Simulation summary

* In₃AlP₃As (#38), biaxial ε∥ = -2.4%, (010) plane: PBEsol (remark: doubtful) static dielectric constant 13.2
* Cs₂Li₄Br₅Cl (#121), [100], [001] shear strain component = +3.6%: r2SCAN static dielectric constant 5.7
* BeMg₃SeTeS₂ (#8), uniaxial ε_[010] = +1.6%, ε⊥ = 0: r2SCAN static dielectric constant 7.4
* SrSb₂SnO₆ (#146), uniaxial ε_[0001] = +4.5%, ε⊥ = 0: r2SCAN (remark: doubtful) static dielectric constant 6.9
* Ba₃SiSe₂S₂O (#8): r2SCAN static dielectric constant 12.9
* Cs2CdS2 (Ibam), -0.8% biaxial strain in the (010) plane: r2SCAN static dielectric constant 8.6
* BaSrSb₂O₄Cl₂ (#38): r2SCAN static dielectric constant 11.0
* Cs₃RbAu₂AsP (#6): r2SCAN (remark: doubtful) static dielectric constant 13.1
* Cs₂SrZn₂Se₂S₂ (#12): PBEsol static dielectric constant 10.0
* MgZn₃STe₃ (#25): r2SCAN static dielectric constant 9.5
* Mg3Zn3S2Se2Te2 (C2): PBEsol static dielectric constant 9.1
* Na₂LiZr₃Rh₃Sn₃ (#44): PBEsol static dielectric constant 29.1
* rock-salt SrO (Fm-3m), -0.8% biaxial strain in the (001) plane: PBEsol static dielectric constant 18.7; vs expt.: unstrained SrO (Fm-3m): static permittivity = 13.3 (273 K, dielectric measurement at 2 MHz)
* CaZn₇O₈ (#156), biaxial ε∥ = +1.5%, (101̄0) plane: PBEsol (remark: doubtful) static dielectric constant 10.2
* CdSnO₃ (#11), uniaxial strain ε = -2.25% along [010]: PBEsol (remark: doubtful) static dielectric constant 10.3
* MgTe (Fm-3m), at 1 GPa: PBEsol static dielectric constant 21.4; vs expt.: MgTe (β, wurtzite, P63mc) at ambient pressure: static permittivity = 6.1
* Ga2TaBiO8 (Cmmm), on the lattice of Ga2TaSbO8: r2SCAN (remark: doubtful) static dielectric constant 20.6
* CsLiSnS₂ (#12): r2SCAN static dielectric constant 10.0
* Li₂CdSnSe₂Te₂ (#5), using the Li₂CdGeSe₂Te₂ cell parameters: PBEsol (remark: doubtful) static dielectric constant 10.9
* Sr4SbBr5 (C2/m): PBEsol static dielectric constant 7.9
* wurtzite-stannite MgCu₂SiSe₄, [010], [100] shear strain component = +2.25%: r2SCAN static dielectric constant 9.0
* zircon-type ZrSiO₄, biaxial ε∥ = +3%, (110) plane: r2SCAN static dielectric constant 14.0; vs expt.: unstrained ZrSiO4 (zircon, I41/amd): static permittivity = 12 (293 K)
* MgO (Fm-3m), +4.5% shear strain between [001] and [110]: r2SCAN static dielectric constant 9.8; vs expt.: unstrained MgO (periclase, Fm-3m): static permittivity = 9.8
* K2MgZnSTe2 (Cm): r2SCAN static dielectric constant 9.1
* Cs₂MgH₄ (#139): r2SCAN static dielectric constant 9.2
* Cs₆OTe₂ (#164): PBEsol static dielectric constant 11.7
* K₂NaRbAg₂Bi₂ (#6): r2SCAN (remark: doubtful) static dielectric constant 13.9
* MgLu₂GeO₆ (#146), using the MgIn₂GeO₆ cell parameters: r2SCAN static dielectric constant 12.6
* Cs2SnF6 (P-3m1): r2SCAN static dielectric constant 6.3
* CaO (P63/mmc), -0.75% biaxial strain in the (0001) plane: r2SCAN+D4 static dielectric constant 12.2; vs expt.: unstrained CaO (Fm-3m): static permittivity = 11.8 (283 K, at 2 MHz)
* Al₂BP₂As (#156): PBEsol (remark: doubtful) static dielectric constant 11.3
* LaAlF6 (R-3): r2SCAN (remark: doubtful: the cell's symmetry or starting geometry may have kept it from a lower structure) static dielectric constant 5.7